Computed values

Within HSE06, trigonal Cd1 S2 Zn1 (space group P3m1) (biaxial ε∥ = +1%, (0001) plane) is found to have a calculated electronic band gap of 2.33 eV.
When unstrained Li1 O1 (P63/mmc) is measured, the optical gap is 3.0 eV (powder, 295 K, UV/Vis diffuse reflectance). Within HSE06, hexagonal Li1 O1 (space group P6̄2m) (uniaxial strain ∥ [11̄00]: +3%, transverse dimensions constant) is found to have a calculated electronic band gap of 4.14 eV.